compound & space group & system & method & result & lab value \\
\hline
beta-Se2Br2 & - & - & HSE06 & calculated lowest direct bandgap 2.83 eV & - \\
hexagonal calcium copper phosphide (CaCuP) & P63/mmc, hexagonal & - & PBE & mass per unit volume 4.00 g/cm³; energy relative to the most stable decomposition products -127 meV atom⁻¹; atomization energy per atom 3.85 eV per atom; DOS(E_F) 0.08 per eV per atom & - \\
trigonal rubidium platinum antimonide (Rb4Pt3Sb2) & P-3m1, trigonal & - & r2SCAN+rVV10 & magnetization M 0.0 μB per atom & - \\
rhombohedral rubidium zinc antimonide (RbZn4Sb3) & R-3m, rhombohedral & - & PBE & formation energy -0.1 eV per atom & - \\
hexagonal Na3P & P63/mmc & gap: HSE06, wavelength: 589, thickness: 500 & r2SCAN with independent particles and HSE06's gap, where absorption reaches 1 per μm & threshold energy hν for an absorption coefficient of 1 per micron 1.25 eV & - \\
trigonal thallium silver telluride (Tl5Ag9Te6) & P312, trigonal & - & PBE & magnetization M 0.0 μB per atom & - \\
monoclinic HfGeS3 & P21/m, monoclinic & - & HSE06 & calculated lowest direct bandgap 1.30 eV & - \\
LiNi2ZnB2 & P6222 & - & r2SCAN & formation energy -0.3 eV per atom & - \\
Na2Si2S5 & Cmcm & gap: HSE06, wavelength: 589, thickness: 500 & an independent-particle absorption spectrum (r2SCAN, shifted to HSE06's gap) & calculated absorption onset relative to the band gap 0.20 eV; real refractive index (589 nm) 2.10; birefringence at 589 nm 0.028 & - \\
monoclinic chromium fluoride (Cr2F5) & C2/m, monoclinic & - & r2SCAN+U & maximum local magnetic moment 2.93 μB; μ_0M_s 0.00 T; energy change from FM to the most stable non-FM ordering -57.4 meV per magnetic atom & Cr2F5 (C2/c): ordered moment = 3.59 μB (for Cr, 2 K, neutron powder diffraction) \\
monoclinic CdP8Te & P2, monoclinic & - & r2SCAN & volume 25 Å³/atom & - \\
C15 CaPt2 & Fd-3m, cubic & - & PBE & volume 19 Å³/atom & - \\
tetragonal RbBF4 & P42/nmc, tetragonal & - & r2SCAN & mass per unit volume 3.03 g/cm³; energy relative to the most stable decomposition products 11 meV atom⁻¹; atomization energy per atom 4.99 eV per atom & - \\
O3-NaScO2 & - & - & HSE06 & calculated band-gap energy 5.8 eV & - \\
orthorhombic lutetium gallium oxide (Lu3GaO6) & Cmc21, orthorhombic & gap: HSE06, wavelength: 589, thickness: 500 & an independent-particle absorption spectrum (r2SCAN, shifted to HSE06's gap) & Abbe no. 50.5 & - \\
monoclinic lithium actinium bismuth oxide (LiAc2BiO6) & P21/c, monoclinic & - & r2SCAN & mass per unit volume 8.86 g/cm³; energy relative to the most stable decomposition products -1 meV atom⁻¹; atomization energy per atom 5.36 eV per atom & - \\
tetragonal intermetallic NiPt2Zn & I4/mmm, tetragonal & - & r2SCAN & mass per unit volume 15.63 g/cm³; energy relative to the most stable decomposition products 6 meV atom⁻¹; atomization energy per atom 4.75 eV per atom; DOS(E_F) 0.62 per eV per atom & - \\
monoclinic manganese osmium oxide (MnOsO4) & P21/c, monoclinic & - & r2SCAN+U & magnetization M 0.5 μB per atom & - \\
Ti3Rh & Fm-3m & - & PBE & formation energy -0.4 eV per atom & - \\
tetragonal intermetallic OsInGa2 & P42/mnm, tetragonal & - & PBE & formation energy -0.1 eV per atom & - \\
rhombohedral cesium thallium lutetium fluoride (CsTl2LuF6) & R3, rhombohedral & - & HISS & calculated E_g (HISS) 5.85 eV; calculated HISS minimum direct gap minus fundamental gap 0.09 eV & - \\
LiMnVO4 & Cmcm & - & HSE06 & E_g (HSE06) 3.53 eV & - \\
monoclinic LaLuMgHfO6 & P21, monoclinic & - & r2SCAN & formation energy -3.6 eV per atom & - \\
hexagonal potassium lithium phosphide (K2LiP) & P63/mmc, hexagonal & - & r2SCAN+rVV10 & volume 27 Å³/atom & - \\
BaRh3P3 & Fmmm & - & r2SCAN+rVV10 & volume 21 Å³/atom & - \\
K3BAs2 & Immm & - & HSE06 & calculated band-gap energy 1.9 eV & - \\
rhombohedral lead magnesium oxide (PbMgO3) & R-3, rhombohedral & - & r2SCANh & calculated band-gap energy 2.4 eV & - \\
hexagonal cesium calcium yttrium bromide (Cs2CaYBr6) & P-6m2, hexagonal & - & r2SCAN+rVV10 & formation energy -2.1 eV per atom & - \\
orthorhombic tungsten osmium gallium boride (W5Os9Ga2B4) & Cmmm, orthorhombic & - & r2SCAN & G 184 GPa; Young's modulus of elasticity 467 GPa & - \\
orthorhombic barium nickel sulfide (BaNi4S4) & Cmmm, orthorhombic & - & r2SCAN & mass per unit volume 4.71 g/cm³; atomization energy per atom 4.44 eV per atom; DOS(E_F) 0.626 per eV per atom & - \\
rhombohedral La2MgGeO6 & R-3, rhombohedral & - & HSE06 & calculated band-gap energy 6.0 eV & - \\
orthorhombic AgNO2 & Imm2, orthorhombic & - & HSE06 & calculated lowest direct bandgap 3.26 eV & - \\